Calculated properties

When As2GeOSi (space group No. 4) is calculated with SevenNet-l3i5 (machine-learned potential) (remark: doubtful: it relaxed to a cell whose proportions differ from the given one's by over 8%), the average volume per atom is 21.1 Å³/atom. When Al12FeNi (space group No. 38) is calculated with PBE, the average volume per atom is 15.2 Å³/atom. We ran PBEsol on barium metal (space group No. 194) and found that its average volume per atom is 59.0 Å³/atom. When Ba (Im-3m) is measured, the volume is 63.44 Å³/atom (300 K, diffraction). When S2TeZn3 (space group No. 119) is calculated with WC, the average volume per atom is 22.4 Å³/atom. We ran PBEsol on FeMnSn4 (space group No. 97) and found that its average volume per atom is 18.8 Å³/atom. We ran EAM (force field) on AlCo2Ti (space group No. 123) (-1.5% uniaxial deformation along [001]) (remark: doubtful: it relaxed to a cell whose proportions differ from the given one's by over 8%) and found that its average volume per atom is 13.9 Å³/atom. When Hf3Nb5C2N6 (space group Amm2) is calculated with PET-OMAD-S (machine-learned potential), the average volume per atom is 11.0 Å³/atom. We ran PBE+U on EuGePd2 (space group No. 62) and found that its average volume per atom is 20.1 Å³/atom.